Simulation summary

molybdenum mononitride (MoN) (space group P6₃/mmc, #194)
functional: PBE+rVV10L
density of states within about 0.4 eV of the Fermi level: 0.394 states/eV per atom

GaCr₃ (space group Pm3̄n, #223), Ga-site Hg (Hg_Ga), 12.5% Hg
functional: optB88-vdW
density of states within about 0.4 eV of the Fermi level: 0.778 states/eV per atom

VZr₃C₄ (space group Pm3̄m, #221)
functional: rev-vdW-DF2
density of states within about 0.4 eV of the Fermi level: 0.389 states/eV per atom

cubic scandium(III) nitride, Sc-site Zr (Zr_Sc), 1 in 16
functional: DFT (PBE)
density of states within about 0.4 eV of the Fermi level: 0.072 states/eV per atom

Mo₂Hf₂C₃ (space group R3m, #160), Mo-site W (W_Mo) (3-fold site), 1 in 8
functional: DFT (PBE)
density of states within about 0.4 eV of the Fermi level: 0.428 states/eV per atom

Fe₆NbGe₆ (space group P6/mmm, #191)
functional: DFT (PBE)
density of states within about 0.4 eV of the Fermi level: 0.859 states/eV per atom
spin polarisation near the Fermi level: -22.65 %
largest spin moment on one atom: 1.993 μB
measured: ordered moment 2.05 μB (for Fe, 2 K, powder neutron diffraction)

PtHfSe₄ (space group P3̄m1, #164)
functional: r²SCAN+D3(BJ)
remark: doubtful: the average over energy may be far from the value at the Fermi level itself, and can even change the other way
density of states within about 0.4 eV of the Fermi level: 0.072 states/eV per atom

AlZr₆SiC₄ (space group P6̄m2, #187), neutral Zr vacancy (V_Zr) (site 2 of 3), 36-atom cell
functional: DFT (PBE)
density of states within about 0.4 eV of the Fermi level: 0.305 states/eV per atom

Cr₃Ti₃C₂N₄ (space group P3m1, #156), Cr-site Mn (Mn_Cr) (site 3 of 3), 11.1% Mn
functional: DFT-LDA
remark: doubtful
density of states within about 0.4 eV of the Fermi level: 0.658 states/eV per atom
spin polarisation near the Fermi level: 13.16 %
net spin moment of the cell: 7.272 μB
largest spin moment on one atom: 1.775 μB

rocksalt titanium(III) nitride, neutral N vacancy (V_N), 32-atom cell
functional: PBE+rVV10L
remark: doubtful: the k-mesh, or the interpolation on it, may be too coarse
density of states within about 0.4 eV of the Fermi level: 0.413 states/eV per atom

BaAlSi (space group P-6m2)
functional: optB88-vdW
density of states within about 0.4 eV of the Fermi level: 0.537 states/eV per atom

CoThSi₃ (space group I4mm, #107), Si-site Al (Al_Si) (5-fold site), 1 in 15
functional: r2SCAN meta-GGA
density of states within about 0.4 eV of the Fermi level: 0.359 states/eV per atom